DFT results

[r2SCANh] alpha-AgGaO2 (R-3m): a-axis lattice constant = 2.977 angstrom, c-axis length = 18.568 angstrom [lab value: a = 2.989, c = 18.534 Å (3-layer polytype, powder)]
[r2SCAN] monoclinic Cu2GeS3 (Cc): a-axis lattice constant = 6.431 angstrom, b = 11.227 angstrom, c-axis length = 6.453 angstrom, interaxial angle β = 109.00 deg [lab value: a = 5.3 Å (on the paper's own axes)]
[AM05] wurtzite ZnO (P63mc): a-axis lattice constant = 3.236 angstrom, c-axis length = 5.222 angstrom [lab value: a = 3.249, c = 5.204 Å (wurtzite)]
[SCAN] As2K3S8Sm (C2/c): a-axis lattice constant = 10.418 angstrom, b = 18.895 angstrom, c-axis length = 8.852 angstrom, interaxial angle β = 116.83 deg
[AM05] cubic barium titanium oxide: a-axis lattice constant = 3.976 angstrom [lab value: a = 4.009 Å (cubic, above 120 C)]
[LDA] BiMg2O6V (Pnma): a-axis lattice constant = 11.970 angstrom, b = 5.392 angstrom, c-axis length = 7.829 angstrom
[rev-vdW-DF2] HgCr2Se4 (mercury chromium selenide) (Fd-3m): a-axis lattice constant = 10.818 angstrom [lab value: a = 10.743 Å (spinel)]
[vdW-DF-cx] Bi2ZnB2O7 (Pba2): a-axis lattice constant = 10.813 angstrom, b = 10.948 angstrom, c-axis length = 4.908 angstrom [lab value: a = 10.823, b = 11.016, c = 4.884 Å (293 K, diffraction, on the paper's own axes)]
[HSEsol] Ho-211 (BaCuHo2O5): a-axis lattice constant = 11.980 angstrom, b = 5.575 angstrom, c-axis length = 7.033 angstrom [lab value: a = 12.182, b = 5.663, c = 7.134 Å (diffraction, on the paper's own axes)]
[r2SCAN0] beta-silver(I) iodide: a-axis lattice constant = 4.664 angstrom, c-axis length = 7.603 angstrom [lab value: a = 4.59, c = 7.53 Å (wurtzite, X-ray diffraction)]
[PBE+D3] Yb (ytterbium) (Fm-3m): a-axis lattice constant = 5.091 angstrom [lab value: a = 5.46 Å (fcc, 298 K)]
[rVV10] Laves phase Bi2Cs: a-axis lattice constant = 9.835 angstrom [lab value: a = 9.746 Å (C15)]
[revPBE+D3] Ga2S5Sn2 (Pna21): a-axis lattice constant = 12.182 angstrom, b = 6.150 angstrom, c-axis length = 10.750 angstrom [lab value: a = 12.41, b = 6.22, c = 10.88 Å (diffraction, on the paper's own axes)]
[MS2] hexagonal Pd2Ge (P-62m): a-axis lattice constant = 6.685 angstrom, c-axis length = 3.411 angstrom [lab value: a = 6.673, c = 3.386 Å (Fe2P type)]
[r2SCAN] C14 Mn2Nb: a-axis lattice constant = 5.028 angstrom, c-axis length = 8.046 angstrom [lab value: a = 4.88, c = 7.98 Å (C14)]
[HSE06+D3] SmBiW2O9 (Pnma): a-axis lattice constant = 32.217 angstrom, b = 5.623 angstrom, c-axis length = 3.964 angstrom [lab value: a = 32.38, b = 5.664, c = 3.996 Å (293 K, diffraction, on the paper's own axes)]
[r2SCAN] Mn3O4 (I41/amd): a-axis lattice constant = 5.760 angstrom, c-axis length = 9.419 angstrom [lab value: a = 5.762, c = 9.47 Å (hausmannite)]
[vdW-DF-cx] Al3CeNi2 (P6/mmm): a-axis lattice constant = 5.253 angstrom, c-axis length = 4.008 angstrom [lab value: a = 5.329, c = 4.052 Å (polycrystal, powder X-ray diffraction)]
[B3LYP] MnI2 (P-3m1) (remark: it relaxed far from the starting structure): a-axis lattice constant = 4.265 angstrom, c-axis length = 11.334 angstrom [lab value: a = 4.16 Å]
[B3LYP] RbCoF3 (rubidium cobalt trifluoride) (Pm-3m): a-axis lattice constant = 4.177 angstrom [lab value: a = 4.127 Å (cubic perovskite)]
[BEEF-vdW] sulvanite copper niobium sulfide: a-axis lattice constant = 5.578 angstrom [lab value: a = 5.5 Å (X-ray diffraction)]
[r2SCAN+rVV10] BaV2O6·H2O (P212121): a-axis lattice constant = 7.343 angstrom, b = 8.982 angstrom, c-axis length = 9.514 angstrom
[revTPSS] wakefieldite (cerium orthovanadate): a-axis lattice constant = 7.363 angstrom, c-axis length = 6.443 angstrom [lab value: a = 7.383, c = 6.485 Å (zircon)]
[revPBE] Ca2ZnSi2O7 (P-421m): a-axis lattice constant = 7.966 angstrom, c-axis length = 5.115 angstrom [lab value: a = 7.87, c = 5.01 Å (melilite type, tetragonal)]